With r²SCAN, we obtain for CaF2-type cobalt disilicide a volume of 12.5 Å³ per atom. As measured, it has a volume of 12.87 Å³/atom (diffraction).

Calculations on Mn2Co2SbAs [P-4m2] (2 + 2 superlattice) with optB86b-vdW yield a density of states within about 0.4 eV of the Fermi level of 0.599 states/eV per atom, a spin polarisation near the Fermi level of 81.81 % and a largest spin moment on one atom of 3.205 μB.